{"formula": "SnSi4C3Ge2", "sg": "R3m, No. 160", "xc": "DFT (PBE)", "cell length a [Å]": 3.504, "lattice parameter c [Å]": 44.36, "ρ [g/cc]": 4.354, "average nearest-neighbor distance ⟨dNN⟩ [Å]": 2.075, "shortest nearest-neighbor distance [Å]": 1.864}
{"formula": "Al2SeS", "sg": "P-6m2, No. 187", "case": "point defect Fe_Al (next to 1 Al and 3 S), 1/16 substitution", "xc": "PBE+D3(BJ)", "cell length a [Å]": 3.655, "lattice parameter c [Å]": 15.73, "average bond length at the dopant site (4 nearest neighbors) [Å]": 2.317, "ΔV_atom/V_atom [%]": -0.754}
{"formula": "TiTaSi4", "sg": "F222", "case": "Sc substituting for Ta, 16.7% Sc", "xc": "DFT (r2SCAN)", "cell length a [Å]": 4.821, "lattice constant b [Å]": 8.316, "lattice parameter c [Å]": 8.594, "average bond length at the dopant site (10 nearest neighbors) [Å]": 2.717, "ΔV_atom/V_atom [%]": 0.968}
{"formula": "eta-MgZn2", "sg": "P63/mmc", "xc": "DFT (r2SCAN)", "cell length a [Å]": 5.148, "lattice parameter c [Å]": 8.367, "ρ [g/cc]": 5.363, "average nearest-neighbor distance ⟨dNN⟩ [Å]": 2.691, "shortest nearest-neighbor distance [Å]": 2.525, "measured": "a = 5.21, c = 8.54 Å (MgZn2 type (C14)); MgZn2 (η', distorted Ni2In (B8_2) type, P21/m): density 4.34 g/cm³ (density from lattice constants, precipitate in Al-Zn-Mg alloy, electron diffraction)"}
{"formula": "Sn2SSe", "sg": "Pmn2_1, No. 31", "xc": "DFT (PBE)", "cell length a [Å]": 4.104, "lattice constant b [Å]": 11.62, "lattice parameter c [Å]": 4.527, "ρ [g/cc]": 5.358, "average nearest-neighbor distance ⟨dNN⟩ [Å]": 2.714, "shortest nearest-neighbor distance [Å]": 2.640}
{"formula": "InGaSeTe", "sg": "R3m, No. 160", "case": "point defect Si_Ga, doped with 25% silicon", "xc": "r2SCAN+D3(BJ)", "cell length a [Å]": 4.046, "lattice parameter c [Å]": 25.22, "average bond length at the dopant site (4 nearest neighbors) [Å]": 2.646, "ΔV_atom/V_atom [%]": -0.552}
{"formula": "BiSbSTe2", "sg": "C2/m, No. 12", "xc": "DFT (PBE)", "cell length a [Å]": 21.71, "lattice constant b [Å]": 4.241, "lattice parameter c [Å]": 7.337, "ρ [g/cc]": 6.090, "average nearest-neighbor distance ⟨dNN⟩ [Å]": 2.883, "conventional unit cell angle β [°]": 93.80}
{"formula": "CdHgSe2", "sg": "P3m1, No. 156", "xc": "DFT (PBEsol)", "cell length a [Å]": 4.329, "lattice parameter c [Å]": 7.065, "ρ [g/cc]": 6.819, "average nearest-neighbor distance ⟨dNN⟩ [Å]": 2.647, "average nearest-neighbor distance around Se (CN = 4) [Å]": 2.651}
{"formula": "Zn2SSe", "sg": "P3m1, No. 156", "xc": "DFT (r2SCAN)", "cell length a [Å]": 3.905, "lattice parameter c [Å]": 25.58}
{"formula": "GaAl3N4", "sg": "P-43m, No. 215", "case": "point defect C_N, doped with 25% carbon", "xc": "DFT (PBEsol)", "cell length a [Å]": 4.469, "average bond length at the dopant site (4 nearest neighbors) [Å]": 1.963, "ΔV_atom/V_atom [%]": 4.285}
{"formula": "ThNi2Ge2", "sg": "I4/mmm, No. 139", "case": "point defect Pb_Ge, ε_biaxial = +0.75%, strain plane (001) in the ordered-cell basis, doping level 1/10", "xc": "DFT (PBEsol)", "cell length a [Å]": 4.165, "lattice parameter c [Å]": 9.684, "average bond length at the dopant site (5 nearest neighbors) [Å]": 2.655, "ΔV_atom/V_atom [%]": 1.695}
{"formula": "PbSi3C3Sn", "sg": "P3m1, No. 156", "xc": "rev-vdW-DF2", "cell length a [Å]": 3.137, "lattice parameter c [Å]": 14.31, "ρ [g/cc]": 6.072, "average nearest-neighbor distance ⟨dNN⟩ [Å]": 2.064, "mean layer spacing [Å]": 14.31}
{"formula": "Cu2InAlS4", "sg": "I-4, No. 82", "xc": "DFT (PBE)", "cell length a [Å]": 5.461, "lattice parameter c [Å]": 10.90}
{"formula": "Li6SbAsO8", "sg": "P2, No. 3", "xc": "DFT (PBEsol)", "cell length a [Å]": 5.006, "lattice constant b [Å]": 5.949, "lattice parameter c [Å]": 5.082}
{"formula": "Si5C2Ge2Sn", "sg": "R3m, No. 160", "case": "point defect B_C (site 1 of 2), doped with 25% boron", "xc": "DFT (r2SCAN)", "cell length a [Å]": 3.625, "lattice parameter c [Å]": 46.66, "average bond length at the dopant site (4 nearest neighbors) [Å]": 2.103, "ΔV_atom/V_atom [%]": 0.909}
{"formula": "HgMnO3", "sg": "Pm-3m", "xc": "DFT (PBE)", "cell length a [Å]": 3.810}
{"formula": "Mg2SnGeO6", "sg": "R3, No. 146", "case": "point defect B_Sn, 1/4 substitution", "xc": "DFT (PBE)", "cell length a [Å]": 5.171, "lattice parameter c [Å]": 14.16, "average bond length at the dopant site (6 nearest neighbors) [Å]": 2.024, "ΔV_atom/V_atom [%]": 1.348}
{"formula": "TiNbSi4", "sg": "Amm2, No. 38", "xc": "DFT (PBE)", "cell length a [Å]": 3.594, "lattice constant b [Å]": 3.552, "lattice parameter c [Å]": 13.79, "ρ [g/cc]": 4.774, "average nearest-neighbor distance ⟨dNN⟩ [Å]": 2.518, "shortest nearest-neighbor distance [Å]": 2.419}
{"formula": "Mo2S3Te", "case": "two-dimensional structure", "xc": "DFT (PBEsol)", "cell length a [Å]": 3.228, "lattice constant b [Å]": 5.550, "average nearest-neighbor distance ⟨dNN⟩ [Å]": 2.439, "thickness t measured between outermost atomic centres [Å]": 3.498, "average nearest-neighbor distance around S (CN = 3) [Å]": 2.395}
{"formula": "Be2YTaSi2", "sg": "P-3m1, No. 164", "xc": "DFT (PBEsol)", "cell length a [Å]": 3.709, "lattice parameter c [Å]": 7.308}
{"formula": "Pt3S2Se4", "sg": "P-3m1, No. 164", "case": "point defect Ga_Pt (next to 6 Se), 1/12 substitution", "xc": "PBE+D3(BJ)", "cell length a [Å]": 3.698, "lattice parameter c [Å]": 14.41, "average bond length at the dopant site (6 nearest neighbors) [Å]": 2.564, "ΔV_atom/V_atom [%]": 0.509}
{"formula": "SiC", "sg": "Cm, No. 8", "xc": "DFT (r2SCAN)", "cell length a [Å]": 10.49, "lattice constant b [Å]": 3.037, "lattice parameter c [Å]": 7.769}
{"formula": "Si4C3Ge", "sg": "Cm, No. 8", "xc": "DFT (PBEsol)", "cell length a [Å]": 12.32, "lattice constant b [Å]": 3.194, "lattice parameter c [Å]": 5.763, "ρ [g/cc]": 3.650, "average nearest-neighbor distance ⟨dNN⟩ [Å]": 1.957, "conventional unit cell angle β [°]": 117.5}
{"formula": "CuAu-ordered InGaP2", "sg": "P-4m2", "xc": "DFT (PBEsol)", "cell length a [Å]": 3.987, "lattice parameter c [Å]": 5.689}
{"formula": "Zn6S3SeTe2", "sg": "P3m1", "case": "Sb substituting for S (site 1 of 3), 1 in 9", "xc": "DFT (PBE)", "cell length a [Å]": 4.065, "lattice parameter c [Å]": 20.17, "average bond length at the dopant site (4 nearest neighbors) [Å]": 2.574, "ΔV_atom/V_atom [%]": 1.679}
{"formula": "Ti4GeC3", "sg": "P-43m, No. 215", "case": "point defect Sb_Ge, 1/4 substitution", "xc": "DFT (PBE)", "cell length a [Å]": 5.003, "average bond length at the dopant site (4 nearest neighbors) [Å]": 2.580, "ΔV_atom/V_atom [%]": 1.575}
{"formula": "Li2AuNiO4", "sg": "I-4m2", "xc": "DFT (PBE)", "cell length a [Å]": 4.315, "lattice parameter c [Å]": 8.469, "ρ [g/cc]": 7.025, "average nearest-neighbor distance ⟨dNN⟩ [Å]": 2.026, "shortest nearest-neighbor distance [Å]": 1.898}
{"formula": "Sc2InGaO6", "sg": "R3, No. 146", "case": "point defect Cd_In, 1/4 substitution", "xc": "DFT (PBEsol)", "cell length a [Å]": 5.277, "lattice parameter c [Å]": 14.22, "average bond length at the dopant site (6 nearest neighbors) [Å]": 2.284, "ΔV_atom/V_atom [%]": 0.429}
{"formula": "marcasite CrSb2", "xc": "DFT (PBEsol)", "remark": "not the ground state", "cell length a [Å]": 6.031, "lattice constant b [Å]": 6.762, "lattice parameter c [Å]": 3.143, "ρ [g/cc]": 7.657, "average nearest-neighbor distance ⟨dNN⟩ [Å]": 2.654, "shortest nearest-neighbor distance [Å]": 2.654, "measured": "a = 6.034, b = 6.866, c = 3.266 Å (polycrystal, X-ray diffraction, on the paper's own axes), density 7.24 g/cm³ (loellingite)"}
{"formula": "Fe2Co3Pt3", "sg": "P-4m2, No. 115", "case": "point defect Cu_Fe (next to 8 Co and 4 Pt), doped with 12.5% copper", "xc": "DFT (PBEsol)", "cell length a [Å]": 3.698, "lattice parameter c [Å]": 7.344, "average bond length at the dopant site (12 nearest neighbors) [Å]": 2.584, "ΔV_atom/V_atom [%]": -0.076}
{"formula": "MnFeGaAs", "sg": "P21", "xc": "DFT (PBEsol)", "cell length a [Å]": 4.640, "lattice constant b [Å]": 4.628, "lattice parameter c [Å]": 4.686, "ρ [g/cc]": 8.439, "average nearest-neighbor distance ⟨dNN⟩ [Å]": 2.351, "conventional unit cell angle β [°]": 92.27}
{"formula": "B20 RhGe", "sg": "P213", "xc": "DFT (PBEsol)", "cell length a [Å]": 4.862, "ρ [g/cc]": 10.14, "average nearest-neighbor distance ⟨dNN⟩ [Å]": 2.447, "shortest nearest-neighbor distance [Å]": 2.447, "measured": "a = 4.862 Å (FeSi type (B20)); RhGe (Pnma): density 9.7 g/cm³ (calculated from X-ray cell)"}